Xe (#194), at 4 GPa; TASK; computed Eg: 9.30 eV; vs experiment: Xe (Fm-3m) at ambient pressure: band gap = 9.3 eV (exciton series limit in absorption and reflection)
Au7Cu2In2 (#12); DFT-r2SCAN; computed Eg: 0.00 eV
Ba3IrO6 (#225); DFT-HSE06; computed Eg: 1.58 eV
NiPt (P2/m); DFT-HSE06; computed Eg: 0.00 eV; vs experiment: Pt0.5Ni0.5 (alloy, disordered fcc, Fm-3m): band gap = 0 eV (a metal, no gap)
Sc2TlSe (#160); MS1; computed Eg: 0.00 eV
Ba2UNiO6 (Fm-3m); PBEsol+SOC; computed Eg: 0.70 eV
C2Cl16Si6 (#2), at 3 GPa; DD-RSH-CAM; computed Eg: 7.38 eV
SiO2 (#164); DFT (LDA); computed Eg: 6.33 eV; vs experiment: SiO2 (amorphous): band gap = 9.1 eV
Cs2ScI5 (#123), +0.75% uniaxial strain along [001]; LAK; computed Eg: 2.19 eV
IrSbTe (#31); OFR2; computed Eg: 0.00 eV
Sn3Mo2SSe9 (#156); rev-vdW-DF2; computed Eg: 0.00 eV
Cr3Si-type Nb3Sb; WC; computed Eg: 0.00 eV; vs experiment: band gap = 0 eV (a metal, no gap)
Be2GeSiSb4 (#82); DFT-PBEsol; computed Eg: 0.00 eV
Li2TiBr6 (P-31m); RS-DDH; computed Eg: 2.97 eV
Nb2Te9 (C2/c); HSE06+D3(BJ); computed Eg: 0.85 eV
CrVO4-type GaPO4; DD-RSH-CAM; computed Eg: 7.50 eV; vs experiment: GaPO4 (P3121): band gap = 7.1 eV
NbMnAl (#194), spins alternating (0001) planes; DFT-PBEsol; computed Eg: 0.00 eV
TiCo5 (#216), +2.25% biaxial strain in the (001) plane, other dimensions held; DFT-PBEsol (remark: doubtful); computed Eg: 0.00 eV
CsAgO2 (#63); GW (G0W0@HSE06); computed Eg: 3.83 eV
GaSF (#38); HSE06+D3; computed Eg: 3.43 eV
C6H9N3S2 (#4), at 1 GPa; HSE06+D3(BJ); computed Eg: 2.69 eV
ScSbS (#129), +4.5% uniaxial strain along [001], other dimensions held; DFT-HSE06; computed Eg: 0.00 eV
C26H16Se2 (#14); r²SCAN+D3(BJ)+SOC; computed Eg: 2.29 eV
skippenite (Bi2Se2Te) (#166), +1.2% uniaxial strain along [0001]; DFT (LDA); computed Eg: 0.75 eV; vs experiment: unstrained Bi2Se2Te (alloy, R-3m): band gap = 0.25 eV (ARPES at 10-80 K)